Crystal & Symmetry & Case & measured & Method & Remark & Atomic volume [Å^3/atom] \\
\hline
strontium zinc osmium oxide SrZnOsO4 & No. 107 & at 3 GPa & - & GGA-PBEsol & - & 12.6 \\
AlInGa6Sb8 & F-43m & at 1.5 GPa & - & PET-MAD-S 1.6 (machine-learned potential) & - & 28.9 \\
half-Heusler NiYSb & - & - & volume 20.96 Å³/atom (diffraction) & GGA-PBEsol & - & 20.5 \\
Pb5STe4 & I4/mmm & - & - & GFN1-xTB (tight binding) & - & 28.7 \\
Ga2Al2N2AsP & P2 & +1% biaxial strain in the (001) plane & - & MACE-MPA-0 (machine-learned potential) & doubtful: it relaxed to a cell whose proportions differ from the given one's by over 8% & 15.9 \\
hafnium zirconium carbide Hf5Zr2C7 & No. 139 & -3% biaxial strain parallel to (001) & - & PET-OMAD-S (machine-learned potential) & - & 11.8 \\
lead titanium hafnium oxide Pb2TiHfO6 & No. 123 & at 4 GPa & - & GGA-PBEsol & - & 12.8 \\
ordered Sn0.5Si0.5O2 & No. 3 & - & - & SevenNet-0+D3(BJ) (machine-learned potential) & - & 14.4 \\
intermetallic TaAl2 & No. 180 & at 16 GPa & - & MACE-MPA-0 (machine-learned potential) & - & 15.2 \\
manganese zinc aluminum telluride MnZnAl4Te8 & No. 5 & -0.5% biaxial strain parallel to (001) & - & MACE-MPA-0 (machine-learned potential) & - & 31.8 \\
europium aluminum silicide EuAl2Si2 & No. 164 & - & volume 21.98 Å³/atom (293 K, diffraction) & PET-OMat-S (machine-learned potential) & - & 21.5 \\
ordered W0.5Mo0.5 & No. 65 & - & - & PET-MAD-S 1.6 (machine-learned potential) & - & 15.9 \\
zirconium palladium nickel silicide ZrPdNi2Si4 & No. 6 & +4.5% biaxial strain parallel to (001) & - & r²SCAN & - & 14.5 \\
Ba5Mn5O14 & P-3m1 & - & - & PBE+U & - & 14.7 \\
ordered CoSn0.5Si0.5 & No. 44 & -2% biaxial strain parallel to (100) & - & MACE-MPA-0 (machine-learned potential) & - & 14.5 \\
ordered Zr0.25Ti0.75Si & No. 6 & at 4 GPa & - & LDA & - & 14.6 \\
SiGe & I-4m2 & - & - & GFN1-xTB (tight binding) & - & 17.9 \\
MoPt9 & P-6m2 & - & - & PET-MAD-S 1.6 (machine-learned potential) & - & 15.5 \\
intermetallic FePtPdNi & No. 65 & +1.5% biaxial strain parallel to (001) & - & EAM (force field) & - & 13.0 \\
mercury germanide Hg2Ge & No. 225 & - & - & GGA-PBE & - & 25.7 \\
Si7C & No. 215 & - & - & GFN1-xTB (tight binding) & - & 18.9 \\
Cd5S2Se2Te & No. 119 & -0.75% biaxial strain parallel to (100) & - & GGA-PBEsol & - & 27.7 \\
B2 nickel monoaluminide & No. 221 & - & volume 11.96 Å³/atom (diffraction) & GGA-PBE & - & 12.2 \\
KTaO2S & P4/mmm & - & - & SevenNet-l3i5 (machine-learned potential) & - & 16.3 \\
Co4Ni3Cu & Pmmm & -1.5% uniaxial strain along [010] & - & LDA & - & 10.1 \\
Sb2Sn2O7 & No. 227 & - & - & r2SCAN+D3(BJ)-ATM & - & 13.2 \\
Pb2AlBiO6 & Fm-3m & at 4 GPa & - & GGA-PBEsol & - & 12.4 \\
VN (vanadium nitride) & No. 194 & - & VN (Fm-3m): volume 8.82 Å³/atom (293 K, diffraction) & PET-OMat-S (machine-learned potential) & - & 8.6 \\
CuPt-ordered Ga0.5Al0.5As & No. 160 & -1% biaxial strain parallel to (0001) & - & GFN1-xTB (tight binding) & - & 22.5 \\
LaIr3 & R-3m & at 4 GPa & - & GGA-PBEsol & - & 17.8 \\
ordered WGe0.2Si1.8 & No. 42 & ε_[010] = -1.6%, uniaxial & - & GGA-PBE & - & 13.7 \\
Ni2BaSb2O8 & No. 146 & - & - & CHGNet 0.3.0 (machine-learned potential) & - & 15.1 \\